Calculated properties

Au<sub>7</sub>In<sub>2</sub>Ga<sub>2</sub> (No. 12) was studied in DFT (PBEsol), where its volume per atom equals 19.4 Å3/atom.

Nb<sub>2</sub>AuC (No. 194) was studied in MACE-MPA-0 (machine-learned potential), where its volume per atom equals 15.2 Å3/atom.

TaMo7 (P4/mmm) was studied in EAM (force field), where its volume per atom equals 15.8 Å3/atom.

Within MACE-MPA-0 (machine-learned potential), Ir<sub>7</sub>RhNi<sub>2</sub> (No. 156) (-1.5% uniaxial strain along [0001]) is found to have a volume per atom of 13.7 Å3/atom.

YAl<sub>3</sub>O<sub>6</sub> (No. 148) was studied in HSE06 hybrid DFT, where its volume per atom equals 10.4 Å3/atom.

Within DFT (PBEsol), Sc<sub>2</sub>AgMg (No. 63) is found to have a volume per atom of 20.7 Å3/atom.

PdO<sub>2</sub>F<sub>2</sub> (No. 2) was studied in HSE06+D3, where its volume per atom equals 12.8 Å3/atom.

B2 CdO (at 3 GPa) was studied in r2SCAN meta-GGA, where its volume per atom equals 12.0 Å3/atom. When CdO (Fm-3m) at ambient pressure is measured, the volume is 12.95 Å³/atom (diffraction).

Within DFT (PBEsol), YSiGe (No. 194) is found to have a volume per atom of 19.8 Å3/atom.

Within DFT (PBEsol), L12 TaCo<sub>3</sub> (-1.5% uniaxial strain along [111]) is found to have a volume per atom of 11.4 Å3/atom. Measurements on unstrained TaCo3 (Pm-3m) find a volume of 12.36 Å³/atom (diffraction).

HfWZr<sub>2</sub>C<sub>4</sub> (No. 166) was studied in N12, where its volume per atom equals 11.6 Å3/atom.

ordered SnS<sub>1.5</sub>Se<sub>0.5</sub> (No. 2) (-1.2% biaxial strain in the (001) plane) was studied in rev-vdW-DF2, where its volume per atom equals 23.9 Å3/atom.

Within DFT (PBEsol), InBi (No. 225) is found to have a volume per atom of 29.8 Å3/atom. Experimentally, InBi (P4/nmm) has a volume of 29.88 Å³/atom (diffraction).

Within MACE-MPA-0 (machine-learned potential), CoCuO<sub>4</sub> (No. 109) (at 8 GPa) is found to have a volume per atom of 9.1 Å3/atom.

Within PET-OMAD-S (machine-learned potential), Pd<sub>3</sub>Ni<sub>3</sub>Ag<sub>2</sub>AuSn<sub>6</sub> (No. 146) (+1% biaxial strain in the (10-10) plane) is found to have a volume per atom of 17.9 Å3/atom.

CS<sub>14</sub> (No. 166) (at 1.5 GPa) was studied in HSE06+D3(BJ), where its volume per atom equals 22.5 Å3/atom. In experiments on CS14 (R-3m) at ambient pressure, the volume is 25.30 Å³/atom (diffraction).